r2SCAN run on rhombohedral Ca2N (R-3m) finished: length of lattice vector a = 3.601 Å, unit-cell parameter c = 19.31 Å, crystal density = 2.163 g/cm3, average nearest-neighbor distance ⟨dNN⟩ = 2.426 Å, minimum distance between any two atoms = 2.426 Å; vs measured: a = 3.627, c = 18.972 Å (298 K, diffraction)
optB88-vdW run on orthorhombic ordered Sc0.4In0.4Al0.2N (Imm2) finished: calculated Eg (direct) = 1.539 eV